compound  symmetry  method  bulk elastic modulus [GPa]  experiment
In6IrSSe2  P1, No. 1  GGA-PBEsol  36  -
Ni2PtRu  I-4m2, No. 119  GGA-PBEsol  279  -
FHHgO  Pmn21, No. 31  SevenNet-0+D3(BJ) (machine-learned potential)  68  -
Al2As5In4P  P1, No. 1  PET-OMAD-S+D3(BJ) (machine-learned potential)  64  -
CoPd2  I4/mmm, No. 139  GGA-PBEsol  208  -
Cr3P3TaTi2  Amm2, No. 38  GGA-PBEsol  238  -
ordered Hg0.5Zn0.5Se0.125S0.125Te0.75  P1, No. 1  Stillinger-Weber (force field)  53  -
ordered Ba0.5Sr0.5Ge  Pmc21, No. 26  GGA-PBEsol  39  -
GaGeTe3  P-31m, No. 162  r²SCAN+D3(BJ)  28  -
ordered CdS0.2Se0.8  I-4m2, No. 119  Stillinger-Weber (force field)  55  -
Ru5Sc6Sn  Immm, No. 71  PET-OMat-S (machine-learned potential)  126  -
MgSc3SnZr3  Pm, No. 6  PET-OMat-S (machine-learned potential)  73  -
chalcopyrite-type GeP2Zn  -  PET-OMat-S (machine-learned potential)  74  bulk modulus = 79 GPa (energy-dispersive x-ray diffraction in a diamond anvil cell)
Ga4InN2P2Sb  Cm, No. 8  PET-OMat-S (machine-learned potential)  80  -
AsKLi2  Pmmn, No. 59  r²SCAN  22  -
Ni2O4Sn  Fd-3m, No. 227  GGA-PBEsol  185  -